First-principles data

brownmillerite Sr2In2O5 (space group Ima2, No. 46) by HSE06@PBE => calculated direct gap Eg,dir 2.193 eV
Ga2Al2N3As (space group Cm) by DFT-LDA => shortest Al nearest-neighbour distance 1.935 Å, maximum first-shell bond length around aluminum 2.092 Å
AuAg2Cd (space group Fm-3m) by r2SCAN meta-GGA => calculated E_gap 0.0 eV
ZrSiO4 (space group Cmmm) by DFT (PBE) => V/N 11 Å^3/atom; vs expt.: ZrSiO4 (I41/amd): volume 10.94 Å³/atom (diffraction)
orthorhombic PbPd3Se4 (space group Pmmm, No. 47) by MACE-MPA-0 (machine-learned potential) => G_Hill 12.34 GPa, polycrystalline Young's modulus (Hill) 34.59 GPa
defect chalcopyrite ZnIn2Se4 by DFT (PBE) => formation energy per atom -0.6 eV atom⁻¹
In4AsN3 (space group P-43m) by DFT (PBE) (remark: without LO-TO splitting) => ω_max(Γ) 445 1/cm
GaSe, atomically thin sheet by r2SCAN+SOC => formation energy per atom -0.7 eV atom⁻¹
rhombohedral AlGaSe3 (space group R32, No. 155) by HSE06@PBE (remark: doubtful: the step to a band edge, which was taken from another method's bands, may not hold here) => calculated direct gap Eg,dir 1.004 eV
trigonal Mo4Cr4CN7 (space group P3m1, No. 156), +0.8% (0001) biaxial strain by PET-MAD-S 1.6 (machine-learned potential) => E_strain 2.291 meV atom⁻¹, average of the two in-plane principal stresses (tension taken as positive) 5.171 GPa
monoclinic SnSi2O6 (space group C2/c, No. 15) by DFT (PBEsol) => V/N 12 Å^3/atom
Li2AgP (space group Cmcm) by DFT (PBE) => lowest optical-branch frequency at the BZ center (negative for an imaginary mode) -63.38 1/cm
Bi2Te2Se, atomically thin sheet, +1% in-plane biaxial strain by r2SCAN+D3(BJ) => E_strain 1.519 meV atom⁻¹, average in-plane stress (tensile positive) 0.799 N/m
YScInN3 (space group P3m1) by vdW-DF2 (remark: doubtful) => hole effective mass (harmonic mean over directions) 0.466 m0
monoclinic Cu2NiSn (space group Pm, No. 6), +3% shear, axes [001] and [010] by LDA (VWN) => electronic density of states near the Fermi level (within about 0.2 eV) 0.432 states/eV per atom
stishovite (SiO2) (space group P4_2/mnm, No. 136) by DFT (PBEsol) => bulk modulus B0 291 GPa; vs expt.: bulk modulus 288 GPa (stishovite, isothermal, based on K' = 6)
tetragonal W3MoO12 (space group P4/mmm, No. 123), uniaxial ε_[100] = -3%, ε⊥ = 0 by DFT (PBEsol) => E_strain 27.67 meV atom⁻¹, uniaxial stress σ (positive in tension) -22.12 GPa
trigonal ZrSi5C6 (space group P3m1, No. 156) by GFN1-xTB (tight binding) => lowest optical-branch frequency at the BZ center (negative for an imaginary mode) 42.10 1/cm
wurtzite GaP (space group P6_3mc, No. 186), (0001) in-plane biaxial strain of +1.5%, no out-of-plane cell relaxation by DFT (PBEsol) (remark: without LO-TO splitting) => ω_max(Γ) 357 1/cm; vs expt.: unstrained GaP (zinc blende, F-43m): highest zone-centre phonon 367 cm⁻¹ (Raman spectroscopy)
tetragonal Pt2NCl (space group P-4m2, No. 115), (001) in-plane biaxial strain of +1.6%, no out-of-plane cell relaxation by PET-OMat-S (machine-learned potential) => lowest optical-branch frequency at the BZ center (negative for an imaginary mode) 97.95 1/cm
rhombohedral ScNbC2 (space group R-3m, No. 166), -0.5% (0001) biaxial strain by SevenNet-0 (machine-learned potential) => E_strain 0.688 meV atom⁻¹, average of the two in-plane principal stresses (tension taken as positive) -1.827 GPa
trigonal W2Se3Te (space group P3m1, No. 156) by PBE+D3(BJ) => volumetric mass density 9.736 g cm⁻³, mean distance to the closest neighbouring atom 2.568 Å, cell parameter a 3.329 Å, unit-cell edge length c 13.01 Å, average of the 6 shortest interatomic distances from the W site 2.582 Å
Ti2CrPt (space group Fm-3m), on the lattice of Ti2MoPt by LDA (VWN) => mean Fermi velocity ⟨vF⟩ 2.693 10⁵ m/s, largest atomic spin magnetic moment 0.000 μ_B
orthorhombic H2Mg2SiO5 (space group Imm2, No. 44), -1% (001) biaxial strain by r2SCAN meta-GGA => cell parameter a 8.385 Å, lattice constant b 10.62 Å, unit-cell edge length c 5.113 Å, volumetric mass density 2.315 g cm⁻³, mean distance to the closest neighbouring atom 1.457 Å, shortest Si nearest-neighbour distance 1.619 Å